[GGA-PBEsol] rhombohedral Cu2SnSb2 in R-3m, #166: formation energy from the elements = 0.11 eV per atom
[HSE06] monoclinic Li2RbPSeS3 in Cm, #8: computed E_gap = 3.26 eV
[GGA-PBEsol] Mg2CdZnO4 in R-3m, +2% uniaxial strain along [0001]: volume per atom = 10.4 Å^3/atom
[rVV10] SbRh3 in Pm-3m: volume per atom = 16.0 Å^3/atom
[r²SCAN] monoclinic Mg3Zn2S2SeTe2 in Cm, #8: density ρ = 3.882 g/cm^3, nearest-neighbor distance averaged over all atoms = 2.469 Å, a = 14.04 Å, b lattice parameter = 4.159 Å, c = 10.31 Å, ∠(a, c) of the conventional cell = 121.2 °
[GGA-PBEsol] hexagonal YAlCO in P6_3mc, #186: formation energy from the elements = -1.71 eV per atom
[PET-OMat-S (machine-learned potential)] hexagonal InGaO3 in P63/mmc, -0.75% uniaxial strain along [11-20]: volume per atom = 12.0 Å^3/atom [experiment: unstrained InGaO3 (P63/mmc): volume = 11.42 Å³/atom (diffraction)]
[PET-MAD-S 1.6 (machine-learned potential)] tetragonal Cs2SeI4 in I4/mmm, #139, on the lattice of Cs2TeI4 (remark: without LO-TO splitting): highest optical phonon frequency at Γ = 135 cm^-1
[HSE06] rhombohedral CdAlSbSe in R3m, #160, -3.6% biaxial strain in the (0001) plane, other dimensions held: computed E_gap = 1.27 eV
[SOGGA] cubic HfPtZn2 in Fm-3m, #225: volume per atom = 14.9 Å^3/atom
[GGA-PBEsol] cubic Hf4CF3 in Pm-3m, #221 (remark: without LO-TO splitting): highest optical phonon frequency at Γ = 428 cm^-1
[optB86b-vdW] orthorhombic Sc2Al2AsS3 in Imm2, #44: density of states within about 0.4 eV of the Fermi energy = 0.525 states/eV per atom